Mn3Al2Si4 (space group Cmcm, #63) by r²SCAN => heat of formation -0.26 eV atom⁻¹
Hg3InS4 (space group I-42m, #121) by PBEsol => net magnetic moment μ 0.00 μB/atom
BaLaAlTiO6 (space group F-43m, #216) by HSE06 => heat of formation -3.28 eV atom⁻¹
Sc2Hf5N7 (space group R-3m), no spin by r²SCAN => heat of formation -2.02 eV atom⁻¹
Pt5Te6 (space group R-3m, #166) by r2SCAN+D4 => atomic volume 23.6 A^3/atom
ordered Tc2Ge0.5Si0.5 (space group P4/mmm, #123) by PBEsol => heat of formation -0.31 eV atom⁻¹
Ti2O3F2 (space group Immm, #71) by PBE0 => heat of formation -3.35 eV atom⁻¹
CaEuCdSb2 (space group Cmc21, #36) by r2SCAN+rVV10 => bulk modulus B 36 GPa
InAl5Sb6 (space group Cm, #8), (001)-oriented surface by r2SCAN+rVV10 (remark: may be polar) => γ_surf 0.75 J/m^2
Zn5Ga12O2N14 (space group Pnnm, #58) by HSE06 => calculated electronic band gap 2.16 eV
K2TlBi (space group Fm-3m) by r2SCAN+rVV10 => shear elastic modulus 12 GPa, Young's modulus of elasticity 30 GPa
holmium vanadate (HoVO4) (space group I41/amd, #141) by HSE06 (remark: 4f levels left out) => calculated E_g (direct) 4.48 eV, calculated E_g^SOC 4.48 eV; vs expt.: band gap = 3.79 eV (optical absorption)